DFT results

Calculations on intermetallic Fe2Co3Ni3 [P-4m2, no. 115] (biaxial ε∥ = -1%, (001) plane) with PET-OMat-S (machine-learned potential) yield a volume of 10.9 Å³/atom.

Calculations on intermetallic AgCu3Ni2Sn2 [Pmm2, no. 25] (-0.75% uniaxial strain parallel to [100]) with DFT-PBEsol yield a volume of 14.0 Å³/atom.

With DFT (r2SCAN), we obtain for Zn6GaAl3O12 [Cm] (+1% biaxial strain in the (001) plane) a volume of 10.8 Å³/atom.

Calculations on monoclinic Nb6C5 [C2/m, no. 12] (biaxial ε∥ = -1.2%, (001) plane) with SevenNet-l3i5 (machine-learned potential) yield a volume of 12.3 Å³/atom. Experimentally, unstrained Nb6C5 (C2/m) has a volume of 12.00 Å³/atom (diffraction).